Computed values

1. Cu2InScO4 (space group P-3m1): PBE+U+D3(BJ) G_VRH 36.57 GPa, aggregate Young's modulus Y (VRH) 100.2 GPa, elastic stiffness c11 189.9 GPa, elastic stiffness c12 69.01 GPa, elastic stiffness c13 87.96 GPa
2. rock-salt AgCl (space group Fm-3m), -0.75% uniaxial strain along [110]: GFN1-xTB (tight binding) theoretical band gap E_g 1.86 eV; vs lab value: unstrained AgCl (rock salt, Fm-3m): band gap 3.25 eV (indirect)
3. TaTiGe2 (space group Cmmm, #65): GGA-PBEsol volume 16.0 Å^3/atom
4. Pt3NiGe2Si2 (space group Pm), +2.4% uniaxial strain along [010]: GGA-PBE (remark: doubtful) strain energy 3.509 meV atom⁻¹
5. NbTlCGe (space group R3m, #160): revTPSS theoretical band gap E_g 0.00 eV
6. Pt2SnZrS8 (space group C2/m, #12): GGA-PBEsol electron effective mass 0.37 m_0
7. BiSbSe2Te, two-dimensional (2D) nanosheet: HSE ionization potential (IP) 5.89 eV
8. Sn3C2Ge (space group P3m1, #156): r²SCAN E_form 0.72 eV/atom
9. Zn4SSe2Te (space group Pmm2, #25), -2% strain applied along the [100] axis: HSE03 theoretical lowest direct band-gap energy E_dir 1.858 eV
10. ZrHfPbBaO6 (space group I-4, #82): r²SCAN mass per unit volume 8.236 g/cm^3, average nearest-neighbor distance ⟨d_NN⟩ 2.213 Å, lattice parameter a 5.851 Å, cell length c 8.365 Å, average distance from the Pb site to its 4 nearest neighbors 2.687 Å
11. Li3Ag5 (space group P3m1): GGA-PBEsol volume 16.5 Å^3/atom
12. PdWGe (space group P4/nmm, #129): TPSS electronic density of states near the Fermi level (within about 0.2 eV) 0.606 states/eV per atom
13. Cs2Pb2Cl3Br3 (space group P-4m2), -1% biaxial strain in the (001) plane: optB88-vdW electron effective mass 0.24 m_0
14. NbW3S8 (space group P-6m2), at 0.5 GPa: optB88-vdW theoretical band gap E_g 0.00 eV
15. Nb2AgCu3 (space group P3m1): r²SCAN volume 14.9 Å^3/atom
16. SnSiO4 (space group Cmmm, #65), +2.4% (010) biaxial strain: RPBE (remark: without LO-TO splitting) maximum zone-center phonon frequency (no LO-TO splitting) 746 cm^-1
17. hcp magnesium metal, -1.5% (10-10) biaxial strain: GGA-PBE theoretical band gap E_g 0.00 eV; vs lab value: unstrained Mg (P63/mmc): band gap 0 eV (a metal, no gap)
18. Cu3Zn2Ca (space group Cmmm, #65), -1.5% strain applied along the [100] axis: GGA-PBEsol strain energy 1.202 meV atom⁻¹, σ_uniaxial (tensile > 0) -1.539 GPa
19. NaNbO3 (space group Amm2), -1% uniaxial strain along [010]: GGA-PBE strain energy 0.789 meV atom⁻¹, σ_uniaxial (tensile > 0) -1.927 GPa
20. AlIn2N2Sb (space group I-4m2, #119): PET-MAD-S 1.6 (machine-learned potential) (remark: without LO-TO splitting) maximum zone-center phonon frequency (no LO-TO splitting) 654 cm^-1
21. SnFe2Ge (space group P-6m2, #187): GGA-PBE total magnetic moment per atom 0.76 μ_B/atom
22. rhombohedral tungsten disulphide, +2% (10-10) biaxial strain: optB88-vdW (remark: without LO-TO splitting) maximum zone-center phonon frequency (no LO-TO splitting) 420 cm^-1; vs lab value: WS2 (P63/mmc): highest zone-centre phonon 438 cm⁻¹ (at 300 K, by infrared reflectance, on a pressed pellet)
23. GaInAl2O6 (space group R3, #146), +1.6% strain applied along the [11-20] axis: GGA-PBEsol strain energy 2.238 meV atom⁻¹, σ_uniaxial (tensile > 0) 4.847 GPa
24. Ti8C5 (space group R-3m, #166), +1% (11-20) biaxial strain: PET-OMat-S (machine-learned potential) strain energy 2.795 meV atom⁻¹, mean in-plane stress σ_∥ (positive = tensile) 3.576 GPa